Calculated properties

## atokite (Pd3Sn)
DFT (PBEsol) results
remark: without LO-TO splitting
highest phonon wavenumber at q = 0 (without LO–TO splitting): 201 cm⁻¹

## Sr2HfTiO6 [Amm2, no. 38], sheared by +1.5% between the [001] and [100] axes
mBJ results
remark: doubtful
harmonic mean of the directional hole effective masses: 1.603 mₑ

## Cd5MgS5Se [P3m1, no. 156], under 0.5 GPa pressure
MACE-MPA-0 (machine-learned potential) results
volume per atom: 26.2 Å^3/atom

## fluorite-type SnO2 [Fm-3m]
vdW-DF-C09 results
volume per atom: 11.3 Å^3/atom
experimental value: SnO2 (P42/mnm): volume = 11.97 Å³/atom (diffraction)

## SnSSe, free-standing 2D crystal, both in-plane lattice constants changed by -1%
CHGNet 0.3.0 (machine-learned potential) results
energy difference ΔE with respect to the unstrained lattice: 0.708 meV/atom
average in-plane stress σ2D (+ tensile, − compressive): -0.275 N/m

## NiMn [Amm2], at 10 GPa
SevenNet-l3i5 (machine-learned potential) results
volume per atom: 10.4 Å^3/atom
experimental value: NiMn (P4/mmm) at ambient pressure: volume = 11.89 Å³/atom (diffraction)

## In3GaAl2N6 [P3m1, no. 156], +1.5% (10-10) biaxial strain, out-of-plane dimension fixed
HSE06@PBE results
calculated smallest direct gap: 1.098 eV

## Ni4TiSiO8 [F-43m, no. 216]
rigid-ion Morse (force field) results
volume per atom: 10.1 Å^3/atom